DFT results

We ran DD-RSH-CAM on monoclinic FGaSe (P21/m) and found that its calculated electronic band gap is 4.54 eV.

We ran DFT-LDA on Y2Ta2GeSi (P4mm) and found that its calculated electronic band gap is 0.00 eV.

As measured, LaNi2AsN (Cmcm) has a band gap of 0 eV (metallic, no gap). We ran PBEsol+DMFT on LaNi2AsN (Cmcm) and found that its calculated electronic band gap is 0.00 eV.

We ran HSE06 hybrid DFT on trigonal RbRhTe2 (P-3m1) (lattice fixed to that of KRhTe2) and found that its calculated electronic band gap is 1.09 eV.